Computed values

crystal & space group & functional & calculated band gap [eV] & lab value \\
\hline
La3Pt4 & Immm, orthorhombic & DFT (r2SCAN) & 0.00 & La3Pt4 (R-3): band gap = 0 eV (a metal, no gap) \\